Mn substituting for Co in Co3Si (P63/mmc) (1 in 18) was studied in rev-vdW-DF2, where its DOS within ~0.4 eV of EF equals 1.248 states/eV per atom, its spin polarisation in the vicinity of the Fermi level equals 0.25 %, its net spin magnetisation per cell equals 2.623 μ_B and its maximum local spin moment equals 1.987 μ_B.

Bi substituting for Sc in rock-salt ScSe (Fm-3m) (1 in 16) was studied in optB88-vdW, where its DOS within ~0.4 eV of EF equals 0.699 states/eV per atom.

Within r²SCAN+SOC, Hg substituting for In in Y2IrIn (P4/mmm) (1 in 8) is found to have a DOS within ~0.4 eV of EF of 0.532 states/eV per atom.

Within DFT-HSE06, a Sc atom occupying a Pt lattice site in L12 TiPt₃ (Pm3̄m) (16.7% Sc doping) is found to have a DOS within ~0.4 eV of EF of 0.643 states/eV per atom.

Within DFT-HSE06, Sb substituting for Si (site 4 of 4) in NbW3Si8 (P4/mmm) (1 in 32) is found to have a DOS within ~0.4 eV of EF of 0.150 states/eV per atom.

A neutral Pt-site vacancy (site 2 of 3) in Pt₅Sn (Cmmm) (36-site supercell) was studied in WC, where its DOS within ~0.4 eV of EF equals 0.787 states/eV per atom.

Within SCAN+rVV10, Zr substituting for Ti in Ti2In5 (P4/mbm) (25% Zr) is found to have a DOS within ~0.4 eV of EF of 0.598 states/eV per atom.

Within DFT-PBEsol, RhPtNiGa (F-43m) is found to have a DOS within ~0.4 eV of EF of 1.144 states/eV per atom, a spin polarisation in the vicinity of the Fermi level of -40.98 % and a maximum local spin moment of 0.578 μ_B.

Sc4SeS2 (R-3m) was studied in r²SCAN+SOC, where its DOS within ~0.4 eV of EF equals 0.603 states/eV per atom.

Within r²SCAN+SOC, La3Cu (Pnma) is found to have a DOS within ~0.4 eV of EF of 1.176 states/eV per atom.

Within DFT-HSE06, Y₆As₅Bi (C2/m) is found to have a DOS within ~0.4 eV of EF of 0.073 states/eV per atom.

Ti₆In₂N (P3̄m1) was studied in DFT-r2SCAN, where its DOS within ~0.4 eV of EF equals 1.031 states/eV per atom.

Within DFT-PBEsol, a neutral Ir-site vacancy in HfIrCoAl (F4̄3m) (32-site supercell) is found to have a DOS within ~0.4 eV of EF of 0.429 states/eV per atom, a spin polarisation in the vicinity of the Fermi level of 28.22 %, a net spin magnetisation per cell of 4.919 μ_B and a maximum local spin moment of 0.883 μ_B.

A neutral C-on-N antisite defect (site 5 of 5) in Nb₃Mo₃CN₅ (P3m1) (48-site supercell) was studied in MS-B86bl, where its DOS within ~0.4 eV of EF equals 0.435 states/eV per atom.

A neutral Mg-on-Cu antisite defect in MgScCuZn (F4̄3m) (32-site supercell) was studied in DFT-r2SCAN, where its DOS within ~0.4 eV of EF equals 0.447 states/eV per atom.

A Pb atom occupying an Ag lattice site in ScAg₄ (I4/m) (25% Pb doping) was studied in DFT (LDA) (remark: doubtful: the average over energy may be far from the value at the Fermi level itself, and can even change the other way), where its DOS within ~0.4 eV of EF equals 0.460 states/eV per atom.

Within DFT-r2SCAN, a neutral Au-site vacancy in PtAuAl₄ (P4/mmm) (24-site supercell) is found to have a DOS within ~0.4 eV of EF of 0.376 states/eV per atom.

Within DFT-HSE06, a neutral Pd vacancy (site 2 of 5) in ZrPd14Bi (P4/mmm) (32-atom cell) is found to have a DOS within ~0.4 eV of EF of 0.649 states/eV per atom.

Within optB88-vdW, an In atom occupying a Ga lattice site in Pd₅GaP (P4/mmm) (1-in-4 replacement) is found to have a DOS within ~0.4 eV of EF of 0.195 states/eV per atom.

Within DFT-r2SCAN, KRuO4 (I41/a) is found to have a DOS within ~0.4 eV of EF of 0.406 states/eV per atom, a spin polarisation in the vicinity of the Fermi level of 83.18 % and a maximum local spin moment of 0.445 μ_B. In experiments on it, the ordered moment is 0.57 μB (for Ru, estimated from a single weak magnetic reflection, at 3.5 K, by neutron diffraction, on a powder).

Within optB86b-vdW, a neutral Cu-site vacancy in RuCo₂CuAl₄ (R3̄m) (32-site supercell) is found to have a DOS within ~0.4 eV of EF of 0.538 states/eV per atom.

Ti₃Cu (P4/mmm) was studied in vdW-DF-cx, where its DOS within ~0.4 eV of EF equals 1.041 states/eV per atom.

Within TM, Zr₂Rh₂₅ (I4/mmm) (intermediate pair) is found to have a DOS within ~0.4 eV of EF of 1.295 states/eV per atom.

Within HSE12+SOC, TaZn₂Al₅ (C2/m) is found to have a DOS within ~0.4 eV of EF of 0.286 states/eV per atom.

Within r²SCAN+SOC, As substituting for Sn (next to 2 Ge and 2 Sn) in Si2GeSn (Pmm2) (1 in 8) is found to have a DOS within ~0.4 eV of EF of 0.155 states/eV per atom.

A Mg atom occupying a Nb lattice site in A15 Nb₃Sn (Pm3̄n) (1-in-24 replacement) was studied in DFT-PBEsol, where its DOS within ~0.4 eV of EF equals 0.980 states/eV per atom.

Within DFT-PBEsol, BaAgCdGe₂ (F222) (remark: doubtful: it relaxed to a cell whose proportions differ from the given one's by over 8%) is found to have a DOS within ~0.4 eV of EF of 0.271 states/eV per atom.

Within DFT-r2SCAN, Hf substituting for V (site 1 of 2) in V2NbMoTe8 (Pmm2) (1 in 4) is found to have a DOS within ~0.4 eV of EF of 0.491 states/eV per atom, a spin polarisation in the vicinity of the Fermi level of 9.49 %, a net spin magnetisation per cell of 5.035 μ_B and a maximum local spin moment of 1.502 μ_B.

A Si atom occupying a Ga lattice site in Y₂Cu₄GaAl₃ (P4̄m2) (1-in-4 replacement) was studied in r²SCAN+rVV10, where its DOS within ~0.4 eV of EF equals 0.433 states/eV per atom.

Within AM05, a Cd atom occupying a Nb lattice site in cubic perovskite BaNbO₃ (Pm3̄m) (1-in-8 replacement) is found to have a DOS within ~0.4 eV of EF of 0.280 states/eV per atom.

Within SG4, Al substituting for Ga (next to 4 Cu, 9 Ga and 1 Sc) in ScCu5Ga7 (Cm) (1 in 14) is found to have a DOS within ~0.4 eV of EF of 0.268 states/eV per atom.

Within optB88-vdW, a neutral Sn-on-Hf antisite defect (site 1 of 2) in Hf₂TaSnS₈ (P3m1) (48-site supercell) (remark: doubtful: the average over energy may be far from the value at the Fermi level itself, and can even change the other way) is found to have a DOS within ~0.4 eV of EF of 0.183 states/eV per atom.